We ran r2SCAN+rVV10 shifted to the HSE06 gap on Rb2NpS3 (C2/m) and found that its refractive index along c* at a wavelength of 589 nm is 2.11, its b-axis refractive index at 589 nm is 2.28 and its index of refraction along a at a wavelength of 589 nm is 2.36.
We ran r2SCAN on Sc2ZrIr3 (Cmmm) and found that its first-neighbor distance r(Sc–Ir) is 2.80 Å and its first-neighbor distance r(Zr–Ir) is 2.80 Å.
We ran r2SCAN+rVV10 on Cs2Hg2SnCl4 (I4/mmm) and found that its E_form is -1.43 eV/atom.
We ran r2SCAN on Eu2LuNbO6 (P2_1/c) and found that its E_form is -3.39 eV/atom.
We ran r2SCAN on Ti4NiIr (P4/mmm) and found that its Ti 3d projected DOS at the Fermi level (states/eV per Ti atom) is 0.51, its Ni 3d projected DOS at the Fermi level (states/eV per Ni atom) is 0.45 and its Ir 5d projected DOS at the Fermi level (states/eV per Ir atom) is 0.24.
We ran r2SCAN on GdHS (P63/mmc) and found that its E_form is -1.74 eV/atom.
When NH4HF2 (Pmna) is calculated with r2SCAN+rVV10, the formation energy relative to the convex hull is 0.0 meV/atom, the energy of cohesion is 3.46 eV/atom and the density is 1.61 g/cm^3. Measurements on it find a density of 1.51 g/cm³ (solid).
We ran r2SCAN+rVV10 on Eu3O(OH)4 (P-3m1) and found that its density of states at the Fermi energy is 0.20 per eV per atom.
We ran r2SCAN+rVV10 on C6H16MgO8 (P2_1/c) and found that its elastic constant C44 is 10.2 GPa, its elastic constant C55 is 6.2 GPa, its elastic constant C66 is 3.0 GPa, its elastic constant C15 is 0.1 GPa, its elastic constant C25 is -0.3 GPa and its elastic constant C35 is 13.5 GPa.
When Sc3Rh2Ir (P-3m1) is calculated with r2SCAN, the K_0 is 160 GPa.
When PbGa2Sb2O7 (R32) is calculated with r2SCAN, the conduction-band density-of-states effective mass is 3.6 m_0, the N_c at 300 K is 1.7e+20 per cm³, the energy offset of the second conduction band from the first is 0.88 eV, the effective mass of a hole (m*_h) is 0.94 m_0, the effective hole mass for density of states calculations is 0.94 m_0 and the effective density of states in the valence band at 300 K is 2.3e+19 per cm³.
When Na2PtPaO6 (R-3) is calculated with r2SCAN, the density of states at the Fermi level with spin-orbit coupling is 0.40 per eV per atom.
When Mn5(AsO4)3Cl (P6_3/m) is calculated with r2SCAN+U, the number of electrons in occupied 2p states per O atom is 5.1, the centroid of the occupied O 2p PDOS (E_VBM = 0) is -3.76 eV, the number of electrons in occupied 3p states per Cl atom is 5.6 and the centroid of the occupied Cl 3p PDOS (E_VBM = 0) is -2.58 eV.
When HfNi2Ir (P4/mmm) is calculated with r2SCAN, the unsigned on-site spin magnetic moment (Ni, w/ SOC) is 0.27 μ_B and the total m_s (with SOC) is 0.49 μB per formula unit.
We ran r2SCAN on Sc8CoCu2 (C2/m) (remark: metallic, and in good metals electrons carry most of the heat) and found that its K/G is 1.92, its longitudinal wave speed c_L is 5.42 km/s, its transverse elastic wave velocity v_t is 3.01 km/s, its mean acoustic wave velocity is 3.35 km/s, its Debye temperature is 368 K and its κ_ph,min is 0.86 W/(m K).
We ran r2SCAN+U on Ca3Mn2W2O12 (P1) and found that its average Bader volume of Ca is 11.2 Å³, its average Bader volume of Mn is 7.8 Å³, its average Bader volume of W is 8.6 Å³ and its average Bader volume of O is 13.2 Å³.
When Y4FeAl (C2/m) is calculated with r2SCAN, the volume scaling exponent of the magnetic moment is 1.27 and the K is 47.4 GPa.
We ran r2SCAN+rVV10 on Cs2CeMg3Cl12 (R-3m) and found that its E_form is -2.23 eV/atom.
We ran r2SCAN+U shifted to the HSE06 gap on huntite-type TbCr3(BO3)4 and found that its refractive index for 589 nm light polarised normal to the c axis is 1.94 and its c-axis refractive index at 589 nm is 1.86.
We ran r2SCAN on Ca2AgGa5 (Cmcm) and found that its mean net atomic charge of Ca from Bader analysis is 1.38 e, its mean net atomic charge of Ag from Bader analysis is -0.93 e and its mean net atomic charge of Ga from Bader analysis is -0.37 e.
We ran r2SCAN on La2Ni3ZnGe4 (P-4m2) and found that its V/N is 17.6 Å³ per atom.
We ran r2SCAN on Ca2MgAl (P4/mmm) and found that its imaginary part of the interband dielectric function at 0.5 eV is 95, its imaginary part of the interband dielectric function at 0.75 eV is 47, its imaginary part of the interband dielectric function at 1 eV is 19, its imaginary part of the interband dielectric function at 1.25 eV is 12, its imaginary part of the interband dielectric function at 1.5 eV is 12 and its imaginary part of the interband dielectric function at 2 eV is 13.
We ran HSE06 on 57R-SiC (R3m) and found that its calculated energy gap is 2.73 eV. When SiC (hexagonal, c = 1.5117 nm, P63mc) is measured, the band gap is 2.86 eV (300 K).
We ran r2SCAN on La3Rh7P2 (Cmmm) and found that its mean net atomic charge of La from Bader analysis is 1.51 e, its mean net atomic charge of Rh from Bader analysis is -0.58 e and its mean net atomic charge of P from Bader analysis is -0.23 e.
When the 193Ir Mössbauer resonance in MgRhIrGa (F-43m) is calculated with r2SCAN, the Ir Mössbauer shift δ (w.r.t. Ir metal) is -0.75 mm/s and the quadrupolar splitting for Ir is 0.00 mm/s.
We ran r2SCAN on YIrGe (Pnma) and found that its K_0 is 144 GPa.
We ran r2SCAN on Rh4Cu3Ge (I4/mmm) and found that its K_0 is 214 GPa.
When KTlSeO3 (P-3m1) is calculated with r2SCAN, the modulus of the oxygen nuclear quadrupole coupling e²Qq/h is 8.05 MHz and the position of the highest-frequency peak in the oxygen NQR spectrum is 2.41 MHz.
We ran r2SCAN+U on RbCrAs2O7 (P-1) and found that its V/N is 14.5 Å³ per atom.
We ran r2SCAN with spin–orbit coupling on Ba2Ag2HfSe5 (C2/m) and found that its valence-band spin splitting is 0.00 meV, its spin-splitting coefficient α_VB is 0.00 eV Å, its SOC-induced conduction-band spin splitting is 0.00 meV and its conduction band spin splitting parameter α_c is 0.00 eV Å.
When MoCrSi4 (C2/m) is calculated with r2SCAN, the elastic constant C46 is 8.7 GPa.
When MoS2 (P63/mmc) is calculated with r2SCAN+rVV10, the molybdenum electric field gradient (V_zz) is -7.62 ×10²¹ V/m², the η_Q(Mo) is 0.00, the modulus of the molybdenum nuclear quadrupole coupling e²Qq/h is 4.05 MHz, the position of the highest-frequency peak in the molybdenum NQR spectrum is 1.22 MHz, the sulfur electric field gradient (V_zz) is -5.65 ×10²¹ V/m² and the η_Q(S) is 0.00. Experimentally, it has a field gradient asymmetry of 0.01 (for Mo, by magic-angle-spinning NMR, on a powder) and a quadrupole coupling of 3.61 MHz (for Mo, for ⁹⁵Mo, by magic-angle-spinning NMR, on a powder).